First-principles data

Ru4CoAl5 [P4/mmm]
functional: r2SCAN
enthalpy of formation: -0.7 eV/atom

CdPSe₃ [R3̄]
functional: r²SCAN+D4
remark: doubtful: it includes the strain energy of another functional's geometry
enthalpy of formation: -0.4 eV/atom

CsAuZnSe2 [Cmme]
functional: r²SCAN+D4
enthalpy of formation: -0.9 eV/atom

Zr2InB2 [Cmmm]
functional: r²SCAN+SOC
enthalpy of formation: -0.7 eV/atom

Cu3SbS4 [P-43m]
functional: optB88-vdW
enthalpy of formation: -0.3 eV/atom
expt.: Cu3SbS4 (I-42m): formation enthalpy = -248 kJ/mol (powder, 298 K, EMF)

Cd-Rh-Ni-Sn compound CdRhNiSn [F4̄3m]
functional: rMS-RPBEl
enthalpy of formation: -0.2 eV/atom

Fe-Mo-Al compound Fe₃MoAl₂ [P3m1]
functional: LDA
remark: doubtful: it includes the strain energy of another functional's geometry
enthalpy of formation: -0.1 eV/atom

Mg-La-Zn-Hg compound Mg₂LaZnHg [Cmcm]
functional: PET-OMat-S (machine-learned potential)
enthalpy of formation: -0.3 eV/atom

ScTaAg8 [P4/m]
functional: OFR2
enthalpy of formation: 0.1 eV/atom

Hf-Nb compound HfNb₂ [Cmmm]
functional: HSE06
enthalpy of formation: 0.1 eV/atom

HgGa4P4Se [R3m]
functional: r2SCAN
enthalpy of formation: -0.4 eV/atom

Ca₃VO₄ (calcium vanadium oxide) [P2/c]
functional: HSE06
enthalpy of formation: -2.8 eV/atom

V₃Re₂WP₆ (vanadium rhenium tungsten phosphide) [P3̄1m]
functional: r2SCAN
enthalpy of formation: -0.6 eV/atom

Au₄CuSi (gold copper silicide) [Cmmm]
functional: PBEsol
enthalpy of formation: 0.0 eV/atom

ZnCdHfO₄ (zinc cadmium hafnium oxide) [Amm2]
functional: r²SCAN+D3(BJ)-ATM
enthalpy of formation: -2.3 eV/atom

V₄GaGe (vanadium gallium germanide) [P4/mmm]
functional: r2SCAN
enthalpy of formation: -0.3 eV/atom

PNbO₄ [Cmcm]
functional: SevenNet-l3i5 (machine-learned potential)
remark: doubtful: it relaxed to a cell whose proportions differ from the given one's by over 8%
enthalpy of formation: -2.0 eV/atom

BaAlGaSe₄ (barium aluminum gallium selenide) [Ama2]
functional: MS2
remark: doubtful: it includes the strain energy of another functional's geometry
enthalpy of formation: -1.3 eV/atom

Li5BiF8 [C2/m]
functional: SevenNet-0 (machine-learned potential)
enthalpy of formation: -2.7 eV/atom

SrAu3Ga2 [P6/mmm]
functional: r2SCAN
enthalpy of formation: -0.5 eV/atom

InSbSSe₂ [P3m1]
functional: LAK
remark: doubtful: it includes the strain energy of another functional's geometry
enthalpy of formation: -0.4 eV/atom

WPt3 [P63/mmc]
functional: r2SCAN
enthalpy of formation: -0.2 eV/atom

Hf3Ta3Sn2 [R32]
functional: HSE06
enthalpy of formation: -0.1 eV/atom

In3GaN3Sb [Pmm2]
functional: r2SCAN
enthalpy of formation: 0.0 eV/atom

Ag₂HgSnS₄ (silver mercury tin sulfide) [I4̄2m]
functional: LDA
remark: doubtful: it includes the strain energy of another functional's geometry
enthalpy of formation: -0.3 eV/atom

Au5Al [P4/mmm]
functional: LDA
enthalpy of formation: -0.2 eV/atom

Ni₄AgSb (nickel silver antimonide) [C2/m]
functional: SOGGA
enthalpy of formation: 0.0 eV/atom

Ca-Rh-Zn compound Ca₂Rh₂Zn [Immm]
functional: optB88-vdW
remark: doubtful: it includes the strain energy of another functional's geometry
enthalpy of formation: -0.6 eV/atom

CsK2Sb [Fm-3m]
functional: PBEsol
enthalpy of formation: -0.4 eV/atom

In5Zn [Cmmm]
functional: BEEF-vdW
enthalpy of formation: 0.0 eV/atom

Y₂CBr₂ [R3̄m]
functional: PET-OMat-S+D3(BJ) (machine-learned potential)
enthalpy of formation: -1.5 eV/atom

PbNa₂GeS₄ [I4̄2m]
functional: HSE06
enthalpy of formation: -0.8 eV/atom